DFT results

Task: estimate the LAK result for orthorhombic Fe₄CaSrAs₄ (Cmmm, No. 65) (remark: doubtful: it includes the strain energy of another functional's geometry).
Answer: ΔEf -0.09 eV atom⁻¹

Q: What does r2SCAN meta-GGA give for an atomically thin sheet of rhombohedral GeBi₂Te₄ (R3m, No. 160) (1L) (remark: doubtful: it includes the strain energy of another functional's geometry)?
A: The ΔEf is -0.16 eV atom⁻¹.

Q: What does DFT (PBE) give for monoclinic AlGa₇SbP₂As₅ (Pm, No. 6) (remark: doubtful: it includes the strain energy of another functional's geometry)?
A: The ΔEf is -0.33 eV atom⁻¹.

Q: What does DFT (PBEsol) give for hexagonal Al₂CO (aluminium monoxycarbide) (P-6m2, No. 187)?
A: The ΔEf is -1.25 eV atom⁻¹.

Task: estimate the DFT (PBE) result for GeSiS4 (I-4).
Answer: ΔEf -0.49 eV atom⁻¹

Q: What does PET-OMAD-S (machine-learned potential) give for monoclinic GeC₃Si₁₂ (Pm, No. 6)?
A: The ΔEf is 0.22 eV atom⁻¹.

Q: What does DFT (PBE) give for AgAuCu3Al5 (Cm)?
A: The ΔEf is -0.19 eV atom⁻¹.

Q: What does SevenNet-l3i5 (machine-learned potential) give for monoclinic NiPdSi₂ (P2₁/m, No. 11)?
A: The ΔEf is -0.50 eV atom⁻¹.

Task: estimate the DFT (PBE) result for orthorhombic NiPdGe₂ (Pmn2₁, No. 31) (remark: doubtful: it includes the strain energy of another functional's geometry).
Answer: ΔEf -0.33 eV atom⁻¹

Task: estimate the r2SCAN meta-GGA result for SnCsI₂Br perovskite (P4/mmm, No. 123).
Answer: ΔEf -1.27 eV atom⁻¹

Q: What does PET-OMat-S (machine-learned potential) give for cubic Ca₃AsBr₃ (Pm-3m, No. 221)?
A: The ΔEf is -1.87 eV atom⁻¹.

Q: What does PBE+D3 give for α-PbO2-type germanium(IV) oxide (remark: doubtful: it includes the strain energy of another functional's geometry)?
A: The ΔEf is -1.61 eV atom⁻¹.
When GeO2 (phase not stated) is measured, the formation enthalpy is -535 kJ/mol.

Q: What does BLYP give for tetragonal GeCu₂O₄ (I-42m, No. 121) (remark: doubtful: it includes the strain energy of another functional's geometry)?
A: The ΔEf is -0.93 eV atom⁻¹.

Q: What does DFT (PBEsol) give for B3AlN4 (P3m1)?
A: The ΔEf is -1.11 eV atom⁻¹.

Task: estimate the DFT (PBE) result for tetragonal Nb₅CN₄ (I4/m, No. 87).
Answer: ΔEf -0.94 eV atom⁻¹

Task: estimate the PBE+D2 result for an atomically thin sheet of hexagonal InTe (indium(II) telluride) (P6₃/mmc, No. 194) (1L) (remark: doubtful: it includes the strain energy of another functional's geometry).
Answer: ΔEf 0.01 eV atom⁻¹

Task: estimate the MACE-MPA-0 (machine-learned potential) result for MnCuCdAl (P4mm).
Answer: ΔEf -0.05 eV atom⁻¹

Q: What does revPBE give for an atomically thin sheet of monoclinic MoTaS₄ (Cm, No. 8) (1L) (remark: doubtful: it includes the strain energy of another functional's geometry)?
A: The ΔEf is -0.90 eV atom⁻¹.

Task: estimate the DFT (PBE) result for monoclinic Ga₄Ni₃ (C2/m, No. 12).
Answer: ΔEf -0.29 eV atom⁻¹

Q: What does DFT (PBEsol) give for alpha-Ga2O3 (R-3c)?
A: The ΔEf is -1.96 eV atom⁻¹.
As measured, Ga2O3 (C2/m) has a formation enthalpy of -1089 kJ/mol (298 K, Kubaschewski thermochemical tables).

Q: What does DFT (PBE) give for monoclinic GaIr₄Zr₂Sr₂ (C2/m, No. 12)?
A: The ΔEf is -0.47 eV atom⁻¹.

Task: estimate the MACE-MPA-0+D3(BJ) (machine-learned potential) result for trigonal GeSSe (P3m1, No. 156).
Answer: ΔEf -0.26 eV atom⁻¹

Q: What does PBE+D3 give for MgIn2Sb (Cm) (remark: doubtful: it includes the strain energy of another functional's geometry)?
A: The ΔEf is -0.10 eV atom⁻¹.

Q: What does r2SCAN meta-GGA give for triclinic Mg₂H₄MoWO₁₀ (P1, No. 1) (remark: doubtful: it includes the strain energy of another functional's geometry)?
A: The ΔEf is -2.08 eV atom⁻¹.

Task: estimate the MACE-MPA-0+D3(BJ) (machine-learned potential) result for monoclinic Al₆As₃Sb₂P (Cm, No. 8).
Answer: ΔEf -0.32 eV atom⁻¹

Q: What does DFT (PBE) give for orthorhombic Ge₃Si₁₁ (Imm2, No. 44) (remark: doubtful: it includes the strain energy of another functional's geometry)?
A: The ΔEf is 0.02 eV atom⁻¹.

Task: estimate the PET-OMAD-S (machine-learned potential) result for monoclinic Hf₂Al₈ZnMgN₁₂ (Cm, No. 8).
Answer: ΔEf -1.37 eV atom⁻¹

Task: estimate the rev-vdW-DF2 result for monoclinic Mo₂WS₃Se₃ (Cm, No. 8) (remark: doubtful: it includes the strain energy of another functional's geometry).
Answer: ΔEf -0.82 eV atom⁻¹

Q: What does r2SCAN meta-GGA give for monoclinic Cd₂Zn₂TeSe₂S (P2, No. 3)?
A: The ΔEf is -0.72 eV atom⁻¹.

Q: What does MACE-MPA-0 (machine-learned potential) give for InGa4PAs4 (Cm)?
A: The ΔEf is -0.33 eV atom⁻¹.

Task: estimate the r2SCAN+rVV10 result for rhombohedral NiBr₂ (nickelous bromide) (R-3m, No. 166).
Answer: ΔEf -0.90 eV atom⁻¹
Measurements on it find a formation enthalpy of -50.7 kcal/mol, or -0.733 eV/atom (298 K).

Q: What does DFT (PBE) give for In2Ga2N3As (Cm) (remark: doubtful: it includes the strain energy of another functional's geometry)?
A: The ΔEf is 0.15 eV atom⁻¹.